{"formula": "orthorhombic NiPtGeSi", "sg": "Pmn2₁, #31", "case": "+2.25% shear strain between [100] and [010]", "xc": "DFT-PBEsol", "DOS at E_F [states/eV per atom]": 0.313, "E_strain [meV atom⁻¹]": 1.906, "shear component of the stress tensor [GPa]": 1.919}
{"formula": "tetragonal CoCs₃Br₅", "sg": "I4/mcm, #140", "xc": "PBE+U", "magnetization M [Bohr magnetons per atom]": 0.33}
{"formula": "InAl4Sb5", "sg": "Cm", "xc": "SCAN", "hole effective mass (harmonic mean over directions) [m_0]": 0.167}
{"formula": "wurtzite BP", "xc": "WC", "hole effective mass (harmonic mean over directions) [m_0]": 0.363, "G_H [GPa]": 164.1, "modulus of elasticity (Hill average) [GPa]": 372.9, "elastic constant C11 [GPa]": 414.0, "elastic constant C12 [GPa]": 64.13, "experimental value": "BP (F-43m): shear modulus = 136 GPa, Young's modulus = 324 GPa"}
{"formula": "hexagonal Cd₃B₂Ge₃C₂", "sg": "P6̄m2, #187", "xc": "PET-OMat-S (machine-learned potential)", "G_H [GPa]": 21.24, "modulus of elasticity (Hill average) [GPa]": 58.75, "elastic constant C11 [GPa]": 147.2, "elastic constant C12 [GPa]": 95.02, "elastic constant C13 [GPa]": 47.80, "elastic constant C33 [GPa]": 106.5}
{"formula": "trigonal ReNbS₃Se", "sg": "P3m1, #156", "xc": "revTPSS", "mean density of states in a window of roughly ±0.2 eV centred on E_F [states/eV per atom]": 0.725}
{"formula": "GeSiO4", "sg": "C2221", "xc": "DFT-PBEsol", "electron band mass [m_0]": 0.52}
{"formula": "rhombohedral CuNiMn₂Sb₂", "sg": "R3m, #160", "xc": "RPBE", "mean density of states in a window of roughly ±0.2 eV centred on E_F [states/eV per atom]": 0.367, "degree of spin polarisation around E_F [%]": -0.25, "maximum local spin moment [μB]": 3.903}
{"formula": "rhombohedral SnTiCd₂O₆", "sg": "R3, #146", "case": "+1% biaxial strain in the (0001) plane", "xc": "DFT-r2SCAN", "remark": "doubtful", "hole effective mass (harmonic mean over directions) [m_0]": 1.461}
{"formula": "monoclinic CuMg₂GeO₄", "sg": "Cm, #8", "case": "+0.75% uniaxial strain along [001]", "xc": "rev-vdW-DF2", "length of lattice vector a [angstrom]": 4.259, "lattice parameter b [angstrom]": 4.181, "c [angstrom]": 9.617, "volumetric mass density [g/cc]": 4.941, "average nearest-neighbor distance ⟨d_NN⟩ [angstrom]": 2.026, "distance from magnesium to the closest atom in its first coordination shell [angstrom]": 2.018}
{"formula": "rhombohedral Nb₂CN", "sg": "R3̄m, #166", "xc": "DFT-PBEsol", "mean atomic volume [Å³/atom]": 10.8}
{"formula": "PtO₂", "case": "sheet, +1.6% biaxial strain in its plane", "xc": "DFT-PBEsol", "lowest zone-centre optic mode frequency (negative when imaginary) [cm^-1]": 484.8}
{"formula": "tetragonal Sn₂ZrPb₃O₉", "sg": "P4mm, #99", "xc": "optB88-vdW", "electron band mass [m_0]": 0.36}
{"formula": "rhombohedral Ni₃Pd₄", "sg": "R3̄m, #166", "case": "spins ferromagnetic", "xc": "DFT-PBEsol", "mean atomic volume [Å³/atom]": 13.0}
{"formula": "CuInTe2", "sg": "C2/m", "case": "+0.5% biaxial strain in the (100) plane", "xc": "PBE+D4", "mean atomic volume [Å³/atom]": 24.6, "experimental value": "unstrained CuInTe2 (I-42d): volume = 29.33 Å³/atom (diffraction)"}
{"formula": "monoclinic Ge₃Si₇", "sg": "Cm, #8", "xc": "GFN1-xTB (tight binding)", "hole effective mass (harmonic mean over directions) [m_0]": 0.230}
{"formula": "ScTaO4", "sg": "P-4m2", "case": "on the lattice of YTaO4", "xc": "DFT-PBEsol", "hole effective mass (harmonic mean over directions) [m_0]": 1.498}
{"formula": "MoRu2Al", "sg": "Fm-3m", "xc": "PET-MAD-S 1.6 (machine-learned potential)", "mean atomic volume [Å³/atom]": 14.2}
{"formula": "orthorhombic SnZr₄Hf₃", "sg": "Pmm2, #25", "case": "+4.5% uniaxial strain along [001]", "xc": "RPBE", "mean density of states in a window of roughly ±0.2 eV centred on E_F [states/eV per atom]": 0.994}
{"formula": "trigonal Sc₂TeSe", "sg": "P3m1, #156", "case": "+1.6% biaxial strain in the (0001) plane", "xc": "vdW-DF2", "remark": "doubtful: the average over energy may be far from the value at the Fermi level itself, and can even change the other way", "mean density of states in a window of roughly ±0.4 eV centred on E_F [states/eV per atom]": 0.619}
{"formula": "BaZnGeSb2", "sg": "P-6m2", "xc": "DFT (LDA)", "mean density of states in a window of roughly ±0.2 eV centred on E_F [states/eV per atom]": 0.450}
{"formula": "orthorhombic CrZr₂Si₆", "sg": "C222, #21", "case": "-3.6% biaxial strain in the (100) plane, other dimensions held", "xc": "DFT-PBE", "calculated VBM–CBM gap [eV]": 0.00}
{"formula": "Ti₂La₂O₇ pyrochlore", "case": "+0.5% uniaxial strain along [110]", "xc": "DFT (LDA)", "E_strain [meV atom⁻¹]": 0.257, "uniaxial tensile stress (negative in compression) [GPa]": 1.310}
{"formula": "cubic CoHfBe₂", "sg": "Fm3̄m, #225", "xc": "DFT-PBEsol", "lowest zone-centre optic mode frequency (negative when imaginary) [cm^-1]": 162.8}